Al2PAs (P-4m2, tetragonal), neutral Vac_As (site 2 of 2), supercell size: 24 atoms | PBE+D3 (remark: doubtful) | M_tot per cell 0.332 μB | maximum atom-resolved spin moment 0.030 μB
NiTe (R-3m), sheet, 1 layer | LDA | E_form 0.09 eV/atom
Bi2MnTe4 (R-3m, rhombohedral) | HSE06 | calculated electronic band gap 0.73 eV; vs expt.: band gap = 0.17 eV (single crystal, 30 K, infrared interband onset)
rock-salt SrTe (Fm-3m), (110) surface, 4.8 Å film | WC | electron affinity 1.63 eV; vs expt.: SrTe (Fm-3m): electron affinity = 2.4 eV (temperature dependence of conductivity and thermionic emission)
In6AsSb5 (Cm) | GGA-PBE | atomic volume 35.3 A^3/atom
NbTa(110) surface (Pm-3m, cubic), slab thickness = 11.6 Å | RPBE | DOS near E_F (about ±0.2 eV) 1.342 states/eV per atom
ZrTiS2 (P4mm) | LDA | DOS near E_F (about ±0.2 eV) 0.773 states/eV per atom | average Fermi velocity 4.182 10⁵ m/s
CuPt-ordered GaInSb2(11-20) surface, slab thickness = 4.5 Å | PET-MAD-S 1.6+D3(BJ) (machine-learned potential) | surface energy σ 0.52 J/m^2
In3Ga3S2Se4 (Cm), sheet, 1 layer | PBE+D3 (remark: doubtful: it includes the strain energy of another functional's geometry) | E_form -0.54 eV/atom
Ti2Ba2S5O (I4/mmm, tetragonal) | TPSS (remark: doubtful: it includes the strain energy of another functional's geometry) | E_form -1.93 eV/atom
SnMgSTe (R3m, rhombohedral) | HSE06@PBE | calculated E_g^dir 1.243 eV
Ga2InN3 (P3m1, trigonal), neutral Vac_Ga (site 1 of 4), supercell size: 36 atoms | PBE+D3(BJ) | M_tot per cell 2.999 μB | maximum atom-resolved spin moment 0.255 μB
Fe2Li2CS (P4mm, tetragonal), neutral O_i, supercell size: 24 atoms | GGA-PBE | DOS near E_F (about ±0.4 eV) 0.487 states/eV per atom
PdBi (P6_3/mmc, hexagonal) | PET-MAD-S 1.6 (machine-learned potential) | atomic volume 22.6 A^3/atom; vs expt.: volume = 22.04 Å³/atom (diffraction)
CoRuSi2 (P2_1, monoclinic) | GGA-PBE (remark: doubtful: it includes the strain energy of another functional's geometry) | E_form -0.53 eV/atom
Ge2Sb2SeSTe3 (Cm) | GGA-PBEsol (remark: doubtful: the gap is so narrow that the bands may be crossed or inverted) | calculated electronic band gap 0.02 eV